DFT results

Q: What does GGA-PBE give for intermetallic Pt2Zn3 in P63/mmc, no. 194 (on the lattice of Pt2Sn3)?
A: The near-Fermi-level density of states (DOS, window half-width ≈ 0.2 eV) is 0.398 states/eV per atom.

Task: estimate the PBE+U result for intermetallic Gd6PtAg12Al4 in Im-3m, no. 229.
Answer: formation energy from the elements -0.36 eV per atom

Task: estimate the GGA-PBE result for intermetallic Sm2FeAl in Pbcm, no. 57.
Answer: a 5.588 angstrom, b-axis length 11.23 angstrom and unit-cell parameter c 5.788 angstrom

Q: What does PW91 give for the potassium lanthanum titanium oxide KLaTi2O6 in Amm2, no. 38 (-0.5% biaxial strain in the (001) plane)?
A: The V/N is 12.2 Å3/atom.

Q: What does GGA-PBE give for an ultrathin sheet of As2STe2 (on the lattice of Sb2STe2) (remark: doubtful)?
A: The electron affinity (EA) is 5.78 eV.

Task: estimate the PET-OMat-S (machine-learned potential) result for the zirconium platinum nickel silicide ZrPt2NiSi4 in Pm, no. 6 (-1.2% uniaxial strain along [001]).
Answer: V/N 15.6 Å3/atom

Task: estimate the WC result for ordered Sn0.5Ge0.5 in P-3m1, no. 164.
Answer: single-crystal elastic constant C13 29.89 GPa, single-crystal elastic constant C33 101.3 GPa, single-crystal elastic constant C44 21.20 GPa, ν (Hill average) 0.305, empirically estimated Vickers hardness 3.320 GPa and longitudinal wave speed cL in a polycrystal 3.809 km/s

Q: What does SevenNet-l3i5 (machine-learned potential) give for Zr3Ge3N8 in R3, no. 146 (+2.4% biaxial strain in the (0001) plane, other dimensions held) (remark: doubtful: it relaxed to a cell whose proportions differ from the given one's by over 8%)?
A: The energy relative to the unstrained structure is 11.19 meV per atom and the average in-plane stress (tensile positive) is 5.129 GPa.

Task: estimate the GGA-PBEsol result for rock-salt SnAs in Fm-3m (at 4 GPa).
Answer: calculated band gap 0.00 eV

Task: estimate the GGA-PBEsol result for ScTaInC in P63mc (-0.8% biaxial strain in the (0001) plane).
Answer: V/N 16.1 Å3/atom

Task: estimate the GGA-PBE result for Mg2Fe5GeC2 in P4/mbm, no. 127.
Answer: largest on-site spin moment 0.900 μ_B

Task: estimate the r²SCAN result for the scandium aluminum nitride Sc2AlN3 in I4/mmm, no. 139 (remark: without LO-TO splitting).
Answer: highest optical phonon frequency at Γ 738 cm-1

Task: estimate the GGA-PBE result for ordered Hf0.2Zr0.4Ti0.4N in I4/mmm, no. 139 (+1.2% biaxial strain in the (110) plane).
Answer: a 3.169 angstrom, unit-cell parameter c 22.67 angstrom, mass density 7.685 g/cm³, mean distance to the closest neighbouring atom 2.219 angstrom, distance from titanium to the closest atom in its first coordination shell 2.223 angstrom and maximum distance from Ti to its first-shell neighbors 2.262 angstrom

Q: What does MACE-MPA-0 (machine-learned potential) give for Hf2BO in R-3m, no. 166?
A: The formation energy from the elements is -1.69 eV per atom.

Q: What does GGA-PBE give for ordered Sn0.25Si0.25Ge0.5 in P3m1, no. 156 (at 6 GPa)?
A: The a is 4.027 angstrom, the unit-cell parameter c is 6.713 angstrom, the mass density is 5.144 g/cm³, the mean distance to the closest neighbouring atom is 2.426 angstrom, the distance from tin to the closest atom in its first coordination shell is 2.543 angstrom and the maximum distance from Sn to its first-shell neighbors is 2.607 angstrom.

Q: What does GGA-PBE give for an ultrathin sheet of molybdenum selenide MoSe2?
A: The mean distance to the closest neighbouring atom is 2.543 angstrom, the thickness d from the bottommost to the topmost atom is 3.340 angstrom, the a is 3.321 angstrom and the average distance from the Se site to its 3 nearest neighbors is 2.543 angstrom.

Task: estimate the GGA-PBEsol result for the cobalt nickel silicide Co2Ni3Si10 in R-3m, no. 166 (+1.5% uniaxial strain along [0001], other dimensions held).
Answer: near-Fermi-level density of states (DOS, window half-width ≈ 0.4 eV) 0.196 states/eV per atom, energy relative to the unstrained structure 2.665 meV per atom and uniaxial tensile stress (negative in compression) 4.460 GPa

Task: estimate the DFT-LDA result for the aluminum antimonide AlSb in Pa-3, no. 205.
Answer: Hill-averaged shear modulus GH 35.12 GPa, modulus of elasticity (Hill average) 87.19 GPa, single-crystal elastic constant C11 100.3 GPa, single-crystal elastic constant C12 34.11 GPa and single-crystal elastic constant C44 36.54 GPa
Experimentally, AlSb (F-43m) has a shear modulus of 33 GPa (polycrystal, 298 K) and a Young's modulus of 83 GPa (polycrystal, 298 K).

Q: What does GGA-PBE give for intermetallic AuAgSn2 in P-6m2, no. 187?
A: The formation energy from the elements is -0.09 eV per atom.

Task: estimate the HSE06@PBE result for TaSbO5 in I4mm, no. 107.
Answer: calculated band gap 3.74 eV

Q: What does GGA-PBEsol give for GaB2As2Sb in P3m1, no. 156?
A: The calculated band gap is 0.16 eV.

Task: estimate the revPBE+D3(BJ) result for t-Se.
Answer: ΔE relative to P3121 0.00 meV per atom

Q: What does GGA-PBE give for ordered Ge0.5Si0.5O2 in C2, no. 5 (-4.5% uniaxial strain along [001])?
A: The a is 4.986 angstrom, the b-axis length is 9.096 angstrom, the unit-cell parameter c is 8.131 angstrom, the mass density is 2.967 g/cm³, the mean distance to the closest neighbouring atom is 1.651 angstrom and the distance from oxygen to the closest atom in its first coordination shell is 1.610 angstrom.

Task: estimate the r²SCAN result for C54 TiGe2 in Fddd, no. 70 (-2.25% biaxial strain in the (001) plane).
Answer: V/N 15.3 Å3/atom
Experimentally, unstrained TiGe2 (Fddd) has a volume of 15.97 Å³/atom (diffraction).

Q: What does GGA-PBEsol give for the zinc titanium tin oxide Zn2TiSnO6 in R3, no. 146 (+1% uniaxial strain along [0001])?
A: The electron effective mass is 1.28 mₑ.

Q: What does GGA-PBEsol give for Cs2AgGaCl6 in Fm-3m?
A: The formation energy from the elements is -1.44 eV per atom.

Task: estimate the HSE06@PBE result for ZrSiO4 in Imm2.
Answer: calculated smallest valence-to-conduction band gap at the same k-point 6.474 eV

Task: estimate the GLLB-SC result for the tin hafnium sulfide SnHfS4 in P3m1, no. 156 (on the lattice of SnPtS4).
Answer: electron effective mass 0.58 mₑ

Task: estimate the GGA-PBEsol result for the indium aluminum nitride InAl2N3 in P63mc, no. 186 (remark: doubtful).
Answer: εs 10.2

Q: What does GGA-PBE give for ordered In0.5Al0.5Sb in P3m1, no. 156?
A: The Hill-averaged shear modulus GH is 23.10 GPa, the modulus of elasticity (Hill average) is 58.55 GPa, the single-crystal elastic constant C11 is 75.63 GPa, the single-crystal elastic constant C12 is 28.85 GPa and the single-crystal elastic constant C13 is 19.99 GPa.

Task: estimate the GGA-PBE result for the cobalt iridium silicide CoIr2Si6 in P-3m1, no. 164.
Answer: near-Fermi-level density of states (DOS, window half-width ≈ 0.2 eV) 0.328 states/eV per atom

Q: What does PBE+D3(BJ) give for Sb2Se2Te in R3m (+1% biaxial strain in the (0001) plane)?
A: The (0001) out-of-plane strain is -1.060 %.